MoSiC2 (P6_3mc) by GGA-PBEsol -> V/N 11.5 Å3/atom
SnSi5 (tin silicide) (Imm2), at 2 gigapascals by GFN1-xTB (tight binding) -> V/N 22.7 Å3/atom
zinc silicon nitride (R3m), at 10 gigapascals by PET-OMAD-S+D3(BJ) (machine-learned potential) -> V/N 9.8 Å3/atom
InN (F-43m) by GFN1-xTB (tight binding) -> V/N 17.4 Å3/atom; vs experimental value: InN (P63mc): volume = 15.39 Å³/atom (diffraction)
rubidium hydroxide (Cmcm) by r²SCAN -> V/N 16.9 Å3/atom
NbWMo2S8 (niobium tungsten molybdenum sulfide) (Imm2), +1% equibiaxial strain in (010) by vdW-DF -> V/N 20.5 Å3/atom
Al3Ga3WO12 (aluminum gallium tungsten oxide) (R3), at 9 gigapascals by GGA-PBEsol -> V/N 9.2 Å3/atom
BiSbTe3 (R-3m), uniaxial [1-100] strain of +3% by PBE+D3(BJ) -> V/N 32.8 Å3/atom
Cu3SbSe4 (I-42m), +2% biaxial strain in the (001) plane by GGA-PBEsol -> V/N 22.5 Å3/atom; vs experimental value: unstrained Cu3SbSe4 (I-42m): volume = 22.59 Å³/atom (diffraction)
cubic BaZrO3 (Pm-3m), at 6 GPa by GGA-PBEsol -> V/N 14.4 Å3/atom; vs experimental value: BaZrO3 (Pm-3m) at ambient pressure: volume = 14.73 Å³/atom (diffraction)
HgCuAs (P4/nmm), at 1.5 GPa by GGA-PBEsol -> V/N 17.5 Å3/atom
Si5Ge3Sn2 (R3m) by PET-MAD-S 1.6 (machine-learned potential) -> V/N 23.7 Å3/atom
intermetallic HfZrAl6 (I4mm) by GGA-PBEsol -> V/N 16.9 Å3/atom
intermetallic MnFe (P4/mmm), -3% equibiaxial strain in (100) by LDA (remark: doubtful) -> V/N 9.5 Å3/atom
Ga4AsN3 (P-43m) by PET-OMAD-S (machine-learned potential) -> V/N 13.8 Å3/atom
ZrHfCN (Cm), uniaxial [100] strain of -0.8% by LDA -> V/N 11.8 Å3/atom
SnZnSSe (P3m1) by LDA -> V/N 23.8 Å3/atom
cubic lanthanum aluminate by GGA-PBE -> V/N 11.0 Å3/atom; vs experimental value: volume = 11.08 Å³/atom (diffraction)
SnSi3C2Ge2 (P3m1) by GFN1-xTB (tight binding) -> V/N 16.5 Å3/atom
LaAlSc2O6 (lanthanum aluminum scandium oxide) (R32) by MACE-MPA-0 (machine-learned potential) -> V/N 12.7 Å3/atom
intermetallic TaCoW2 (F-43m) by SevenNet-0 (machine-learned potential) (remark: not the ground state) -> V/N 15.3 Å3/atom
intermetallic In2CuSn (C2/m), at 0.5 gigapascals by PET-OMat-S (machine-learned potential) -> V/N 22.8 Å3/atom
YTaSe4 (P-6m2) by r2SCAN+D3(BJ) -> V/N 24.8 Å3/atom
InGaAlAs3 (indium gallium aluminum arsenide) (P3m1) by MACE-MPA-0 (machine-learned potential) -> V/N 25.5 Å3/atom
SnTiSrBaO6 (P4/nmm) by MACE-MPA-0 (machine-learned potential) (remark: doubtful: the cells may differ in a second way, such as a distortion that only some of them made, so their differences needn't come from the stated change) -> V/N 13.4 Å3/atom
Mg2CdZnO4 (magnesium cadmium zinc oxide) (P4mm) by RPBE+D3+U -> V/N 11.1 Å3/atom
Mg3Sb2 (P-3m1), -0.8% uniaxial strain along [0001] by LDA -> V/N 24.8 Å3/atom; vs experimental value: unstrained Mg3Sb2 (P-3m1): volume = 26.18 Å³/atom (diffraction)
GeSi4 (R-3m) by GGA-PBEsol -> V/N 20.5 Å3/atom
Ir2GeSi2 (I4/mmm), +0.75% biaxial strain in the (001) plane by PET-OMat-S (machine-learned potential) -> V/N 16.4 Å3/atom
Mg4Hg3O7 (magnesium mercury oxide) (R-3m) by SevenNet-l3i5 (machine-learned potential) -> V/N 11.8 Å3/atom
MgHg4SeTe4 (I-4), uniaxial [110] strain of -1.5% by MACE-MPA-0 (machine-learned potential) -> V/N 35.1 Å3/atom
Na3Ag2F5 (Immm), -2% uniaxial strain along [001] by GGA-PBE -> V/N 14.2 Å3/atom